r2SCAN+U+rVV10 predicts that TiSnF8 in P21, monoclinic has a modulus of rigidity (G) of 15 GPa and a Young's modulus of 34 GPa.
r²SCAN predicts that MgZrF6 in P21/c has a calculated density of 3.14 g cm⁻³, an energy above the convex hull of competing phases of -3 meV per atom and an atomization energy per atom of 5.54 eV per atom.
r²SCAN predicts that PbMg11Te12 in P3m1, trigonal has a net magnetic moment μ of 0.0 μB/atom.
r²SCAN gives Ca5Mg4N6 in C2/m, monoclinic a net magnetic moment μ of 0.0 μB/atom.
r2SCAN+rVV10 predicts that CsCu3Ge4Si3S12 in P-43n has a calculated electronic band gap of 2.4 eV.
r²SCAN gives NdCu4P2 in R-3m, rhombohedral a mean atomic volume of 15 Å³ per atom. Experiment gives NdCu4P2 (Pnnm) a volume of 15.01 Å³/atom (diffraction).
r²SCAN gives CaMg4Se5 in I4/m an E_f of -1.6 eV per atom.
r²SCAN predicts that Ac3BC2N in Cmcm, orthorhombic has a calculated density of 8.69 g cm⁻³, an energy above the convex hull of competing phases of 32 meV per atom, an atomization energy per atom of 5.83 eV per atom and an electronic density of states at the Fermi level N(E_F) of 0.29 per eV per atom.